* TlLiTeO₃ (R3m): HSE06 theoretical band gap 3.6 eV
* Cr₂B₃ (Cmcm): r²SCAN volume 8 Å³/atom; vs measured: volume = 8.10 Å³/atom (diffraction)
* β′-ZnAg: r²SCAN density 9.29 g/cm³, energy above competing phases 17 meV/atom, cohesive energy 2.20 eV/atom, states at Fermi level 0.23 per eV per atom
* Ti₂O₂NI (P2₁/m): optB86b-vdW net moment 0.0 μB/atom
* Bi₂ClF₅ (Cm): vdW-DF-cx theoretical least direct gap 4.08 eV
* Zr₃RbC₂O₂ (P6₃/mmc), wavelength: 633, thickness: 10: r²SCAN yellowness b* 22, chroma C* 24, share of sunlight that a flat surface absorbs 60 %, transmittance of daylight through a film 10 nm thick 54 %, width of the hyperbolic range of photon energy 1.02 eV, contrast of the reflectance between polarisations at 633 nm 15 points
* thorium nitride fluoride (ThNF) (P-3m1): r2SCAN, of the electrons alone, at long wavelengths birefringence 0.317, refractive index 2.178
* YGe₂ (I4₁/amd): r²SCAN energy of formation -0.6 eV/atom
* AgBaTeBr (P4/nmm), temperature: 300, bands: hse06, carriers: electrons, doping: 19: AMSET (r2SCAN's bands fitted to HSE06's, with spin-orbit coupling) mobility of electrons at 300 K by AMSET 40 cm²/(V s), mobility of electrons at 300 K by AMSET along the second-best axis 51 cm²/(V s), share of polar phonons in the pure crystal's scattering of electrons at 300 K 98 %, rate at which polar phonons scatter electrons in the pure crystal at 300 K 135.2 per ps, mobility with 10¹⁹ electrons per cm³ at 300 K by AMSET 98 cm²/(V s), conductivity with 10¹⁹ electrons per cm³ at 300 K by AMSET 156 S/cm
* GaLiGeSe₄ (I-4): r²SCAN net moment 0.0 μB/atom
* PdCuRbTe₅ (P2₁/m), temperature: 300, bands: hse06, carriers: electrons, doping: 19: AMSET (r2SCAN's bands fitted to HSE06's, with spin-orbit coupling) mobility of electrons at 300 K by AMSET 21 cm²/(V s), mobility of electrons at 300 K by AMSET along the second-best axis 19 cm²/(V s), share of polar phonons in the pure crystal's scattering of electrons at 300 K 99 %, rate at which polar phonons scatter electrons in the pure crystal at 300 K 98.2 per ps, mobility with 10¹⁹ electrons per cm³ at 300 K by AMSET 41 cm²/(V s), conductivity with 10¹⁹ electrons per cm³ at 300 K by AMSET 66 S/cm
* yttrium trichloride (YCl₃) (P6₃/m): r2SCAN+rVV10 theoretical least direct gap 4.54 eV
* Li18Cu5Cl15 (Amm2): optB86b-vdW net moment 0.0 μB/atom
* VNiCs₂Br₆ (Fm-3m): r2SCAN+U+rVV10 net moment 0.5 μB/atom
* Al₂ZnSc (P4/mmm): linear response in r2SCAN electron-phonon coupling λ in r2SCAN 0.20
* ZnTc₂Hf₃ (P-3m1): isotropic Eliashberg theory in r2SCAN superconducting temperature by isotropic Eliashberg theory 0.0 K
* (HF)(NF3) (P21): r2SCAN+D4 theoretical least direct gap 7.34 eV
* CsSbO₃ (P2₁/m): r²SCAN density 4.93 g/cm³, energy above competing phases 47 meV/atom, cohesive energy 4.01 eV/atom
* CuNaCl₂ (I4/mcm), nonmagnetic calculation: r²SCAN theoretical band gap 2.1 eV
* AlRhV2O8 (Cm): r²SCAN net moment 0.0 μB/atom
* VCu₃Se₂S₂ (Cmm2): r²SCAN mean electron mass 2.14 m_e
* lanthanum sulfobromide (LaSBr) (Pnma): r²SCAN static permittivity 17
* Hg₂BaCs₂F₄ (C2/m): the Bethe-Salpeter equation (on r2SCAN's bands) binding energy of the lowest singlet exciton by the Bethe-Salpeter equation 0.940 eV, height of the first bright exciton above the lowest singlet 0.000 meV, separation of the lowest singlet from the first that isn't dark 0.000 meV, total oscillator strength of the first bright exciton 5.32 per nm³, best-polarised oscillator strength of the first bright exciton 16.0 per nm³, height of the lowest singlet exciton above the lowest triplet 428.7 meV
* lead difluoride (PbF₂) (P-3m1): r2SCAN, of the electrons alone, at long wavelengths birefringence 0.105, refractive index 1.855; vs measured: PbF2 (phase not stated): refractive index = 1.75 (single crystal, at 1000 nm)